Computed values

| Compound | Space group | Case | Method | Result | expt. |
|---|---|---|---|---|---|
| SmMnSi | P4/nmm | - | r²SCAN+rVV10 | calculated density 6.43 g/cm3; energy relative to competing phases 24 meV atom⁻¹; total density of states (TDOS) at EF 1.02 per eV per atom | - |
| Tb6RhCd5 | Immm | (011) surface | r2SCAN meta-GGA | workfunction 3.31 eV | - |
| GeSeS | No. 14 | - | HSE06 hybrid DFT | calculated minimum direct band gap 3.26 eV; calculated density 3.39 g/cm3; energy relative to competing phases 16 meV atom⁻¹ | GeSeS (α): density 4 g/cm³ |
| Mg₂Ga₂SeS₄ | No. 164 | - | Boltzmann equation in r²SCAN+rVV10 | ratio of coherence conductivity κc to total lattice thermal conductivity κL at 300 K (BTE with the r2SCAN functional) 1.75 %; r2SCAN Boltzmann-transport lattice thermal conductivity anisotropy (highest/lowest direction) at 300 K 9.05; r2SCAN Boltzmann-equation mean phonon linewidth relative to frequency at 300 K 1.51 %; directionally averaged κL at 300 K (r2SCAN, with vdW corrections for layers and chains) 9.22 W/m·K | - |
| Sr₂ZnAl | No. 160 | - | r2SCAN meta-GGA | volume 35.8 A^3/atom | - |
| Sr2La2O5 | Cmce | - | r2SCAN meta-GGA | r2SCAN-BTE phonon thermal conductivity at 300 K, maximised over all directions 2.30 W/m·K; isotopically pure average lattice thermal conductivity at 300 K (r2SCAN, BTE) 2.15 W/m·K; 4-phonon to total scattering rate ratio for heat-carrying modes (phonon BTE, r2SCAN, 300 K) 10.7 %; phonon mean free path at 50% cumulative lattice thermal conductivity at 300 K (BTE, r2SCAN) 10.3 nm; phononic thermal conductivity κph parallel to the crystallographic a axis at 300 K from the BTE at the r2SCAN level 2.28 W/m·K; lattice contribution to the thermal conductivity along b at 300 K (Boltzmann transport, r2SCAN meta-GGA) 1.88 W/m·K | - |
| Ti₅N₄ | No. 87 | - | r2SCAN meta-GGA | calculated density 5.19 g/cm3; energy relative to competing phases 13 meV atom⁻¹; cohesive energy 6.54 eV atom⁻¹; total density of states (TDOS) at EF 0.47 per eV per atom | - |
| rhombohedral BiFeO₃ | No. 161 | gap: G0W0, wavelength: 193, thickness: 500 | an independent-particle absorption spectrum (r²SCAN, shifted to G0W0's gap) | calculated absorption onset offset E_onset − Eg 0.14 eV; refractive index n (λ = 193 nm) 2.31; double refraction for 193 nm light 0.040 | size of the birefringence 0.34 (at 550 nm, optically negative, 297 K, retardation measured on an oblique cut); BiFeO3 (R3c): refractive index 2.91 (at 1550 nm, 298 K, polycrystalline film, spectroscopic ellipsometry) |
| MnVS₃ | No. 11 | - | r2SCAN meta-GGA | calculated electronic band gap 0.00 eV | - |
| La₄Cu₂O | No. 139 | - | r²SCAN+rVV10 | bulk modulus B 66 GPa | - |
| NiVTe₂ | No. 53 | - | r2SCAN meta-GGA | magnetic moment 0.00 Bohr magnetons per atom | - |
| CuMn₂O₆ | No. 162 | - | r²SCAN+U | magnetic moment 0.33 Bohr magnetons per atom | - |
| GaAlAsP | No. 160 | - | HSE06 hybrid DFT | calculated minimum direct band gap 2.17 eV; energy relative to competing phases 18 meV atom⁻¹ | - |
| V8N | P42/mnm | (310) surface | r2SCAN meta-GGA | workfunction 4.15 eV | - |
| HfZr₃N₄ | No. 166 | - | r2SCAN meta-GGA | volume 11.9 A^3/atom | - |
| MoP₂O₇ | No. 5 | - | r²SCAN+U | shear modulus 50 GPa; Young's modulus E 134 GPa | - |